DFT results

AlGaP2 [P-4m2] / DFT (LDA) / mean atomic volume 19.8 A^3/atom
Cr [Im-3m] / DFT-PBEsol / mean atomic volume 11.1 A^3/atom [experiment: volume = 11.99 Å³/atom (diffraction)]
B2PSb [R3m], (0001) in-plane biaxial strain of +3% / revPBE+D3(BJ)+SOC / mean atomic volume 15.1 A^3/atom
Rb4ClF3 [Pm-3m] / DFT-PBEsol / mean atomic volume 26.3 A^3/atom
Mg3NF3 [Pm-3m], (111) in-plane biaxial strain of +1.2% / DFT-PBEsol / mean atomic volume 10.9 A^3/atom [experiment: unstrained Mg3NF3 (Pm-3m): volume = 10.71 Å³/atom (diffraction)]
NbTi2CN2 [I4/mmm] / DFT-PBE / mean atomic volume 10.3 A^3/atom
alpha-WC, external pressure of 7.5 GPa / DFT (r2SCAN) / mean atomic volume 10.2 A^3/atom [experiment: WC (P-6m2) at ambient pressure: volume = 10.32 Å³/atom (diffraction)]
PtCs2I6 [Fm-3m] / PET-MAD-S 1.6 (machine-learned potential) / mean atomic volume 42.4 A^3/atom [experiment: volume = 38.59 Å³/atom (diffraction)]
InAgAu2 [P3m1] / DFT (r2SCAN) / mean atomic volume 18.9 A^3/atom
B3 AlP / PET-OMAD-S (machine-learned potential) / mean atomic volume 20.5 A^3/atom
ScKO2 [R-3m] / PET-OMAD-S (machine-learned potential) / mean atomic volume 13.4 A^3/atom
wurtzite BeO / revPBE / mean atomic volume 7.3 A^3/atom [experiment: volume = 6.90 Å³/atom (diffraction)]